Calculated properties

According to HSE06, HfZrGe2O8 (#21) has a theoretical energy gap of 4.8 eV. According to r2SCAN, AgGaS2 (Pmn21) (on the lattice of InGaS2) has a theoretical energy gap of 0.6 eV. As measured, unstrained AgGaS2 (I-42d) has a band gap of 2.75 eV (298 K). At the HSE06 level, Ga2B2AsSb3 (#6) shows a theoretical energy gap of 0.0 eV. At the SCAN level, ZrNbSi2 (#47) shows a theoretical energy gap of 0.0 eV. At the vdW-DF2 level, TiTaC2 (#166) (using the ZrTaC2 cell parameters) shows a theoretical energy gap of 0.0 eV. According to r2SCAN, PbGeO3 (#8) has a theoretical energy gap of 0.2 eV. When PbGeO3 (phase not stated) is measured, the optical gap is 3.94 eV (powder, nanostructure, flower-like microstructures of nanorods 100-300 nm wide, optical absorption edge). At the HSE06@PBE level, CdInAlO4 (#74) (+3.38% shear deformation between [001] and [100]) shows a theoretical energy gap of 2.9 eV. According to HSE06, HfZrO4 (#115) has a theoretical energy gap of 5.9 eV. At the r2SCAN+rVV10 level, In2ScAlN4 (Cm) (+1% uniaxial strain along [100]) shows a theoretical energy gap of 1.6 eV. According to PBEsol, AgBiO2 (#166) has a theoretical energy gap of 0.0 eV. At the LDA level, Sc2InN3 (P-3m1) shows a theoretical energy gap of 0.9 eV. According to r2SCAN, rock-salt LaAs (Fm-3m) (-3.6% biaxial strain in the (001) plane) has a theoretical energy gap of 0.0 eV. According to HSE06@PBE, Ta2O5 (#65) (ε_biax = -3.6% in the (001) plane) has a theoretical energy gap of 4.0 eV. In experiments on unstrained Ta2O5 (phase not stated), the band gap is 3.9 eV. At the HSE06 level, MgZnTe2 (#156) (ε_biax = -1% in the (0001) plane) shows a theoretical energy gap of 2.1 eV. According to PBE0, 12R-PbI2 has a theoretical energy gap of 3.5 eV. When PbI2 (P-3m1) is measured, the band gap is 2.32 eV (298 K, direct). At the HSE06@PBE level, Sn2O3 (#14) shows a theoretical energy gap of 2.0 eV. According to HSEsol, Sc3GaN4 (#123) (using the Sc3InN4 cell parameters) has a theoretical energy gap of 1.4 eV. At the GW (G₀W₀@PBEsol) level, NbFeSb (F-43m) shows a theoretical energy gap of 0.4 eV. As measured, it has a band gap of 0.41 eV (room-temperature FTIR reflectance). According to GFN1-xTB (tight binding), BN (#42) has a theoretical energy gap of 3.8 eV. When BN (phase not stated) is measured, the band gap is 6.4 eV (300 K, indirect). At the PBE level, Mo2F5 (#15) (remark: not the ground state; doubtful: the run may have ended in a false, metastable or unconverged electronic or spin state) shows a theoretical energy gap of 1.0 eV. According to PBE+D3(BJ), Ga2TeSe (#156) (ε_biax = +1.6% in the (0001) plane) has a theoretical energy gap of 0.2 eV. In experiments on GaTe0.5Se0.5 (alloy, monoclinic, C2/m), the band gap is 1.8 eV (nanostructure, photoluminescence). At the PBE level, CuAu-ordered Ga2AsP (P-4m2) (+1% biaxial strain in the (001) plane) shows a theoretical energy gap of 0.7 eV. Experimentally, unstrained Ga2AsP (alloy, F-43m) has a band gap of 2.0 eV (300 K). At the rVV10 level, InGaSe2 (#23) (remark: doubtful: the gap is so narrow that the bands may be crossed or inverted) shows a theoretical energy gap of 0.1 eV. According to HSE06@PBE, Li2CdZnF6 (#146) (ε_biax = -0.5% in the (11-20) plane) has a theoretical energy gap of 6.3 eV. According to r2SCAN, TiCoNi2Al2 (#38) (ε_[010] = -0.8%, uniaxial) has a theoretical energy gap of 0.0 eV. According to PBE+D2, AgLiCl2 (R-3m) (+1% uniaxial strain along [0001]) has a theoretical energy gap of 2.6 eV. According to HSE06, CdHgTe2 (#156) (ε_biax = +1% in the (0001) plane) has a theoretical energy gap of 0.4 eV. According to HSE06, a free-standing 2D crystal of VCrBr6 (remark: doubtful: the run may have ended in a false, metastable or unconverged electronic or spin state) has a theoretical energy gap of 0.0 eV. At the r2SCAN level, a free-standing 2D crystal of SiP shows a theoretical energy gap of 2.1 eV. According to PBEsol, In4Al2B2Sb3As5 (#1) has a theoretical energy gap of 0.0 eV. According to PBE, W2IrAg (#25) (at 6 GPa) has a theoretical energy gap of 0.0 eV. According to LDA, CdZnSn2O6 (#146) (ε_biax = -1.6% in the (0001) plane) has a theoretical energy gap of 1.1 eV.